HSE06 predicts that Ca4Ni3C3N2 [No. 12] has a calculated band-gap energy of 0.0 eV.
HSE06 predicts that C11H9ClN4OS2 [No. 2] has a calculated band-gap energy of 3.7 eV.
HSE06 predicts that Y6C3TeS2 [No. 12] has a calculated band-gap energy of 0.2 eV.
r2SCAN predicts that the strontium calcium tin nitride Sr6CaSn3N2 [No. 65] has a calculated band-gap energy of 0.0 eV.
r2SCAN gives the Pd-Zn-In compound PdZnIn [No. 139] a calculated band-gap energy of 0.0 eV.
HSE06 predicts that Sn6As2Se3S [No. 12] has a calculated band-gap energy of 0.0 eV.
HSE06 predicts that C6H6CdN4 [No. 2] has a calculated band-gap energy of 5.7 eV.
HSE06 gives the silver copper chloride Ag2Cu2Cl5 [No. 11] a calculated band-gap energy of 1.3 eV.
HSE06 predicts that ZnY6Te3S2 [No. 12] has a calculated band-gap energy of 0.0 eV.
r2SCAN predicts that the V-Rh-Ir compound VRh2Ir [No. 40] has a calculated band-gap energy of 0.0 eV.
HSE06 predicts that Ra3MnSn2O9 [P-3m1] has a calculated band-gap energy of 1.8 eV.
r2SCAN predicts that the Y-Au-Zn compound Y5Au4Zn [No. 123] has a calculated band-gap energy of 0.0 eV.
r2SCAN gives Ca3MnN3 [P63/m] a calculated band-gap energy of 0.3 eV.
HSE06 gives FeCo3Ca2Sr2O12 [No. 6] a calculated band-gap energy of 0.0 eV.
HSE06 predicts that the mercury scandium technetium oxide HgScTc2O8 [No. 164] has a calculated band-gap energy of 0.0 eV.
HSE06 gives beta-quartz GeO2 [P6222] a calculated band-gap energy of 5.3 eV. When GeO2 (rutile, P42/mnm) is measured, the band gap is 4.68 eV (10 K, optical absorption).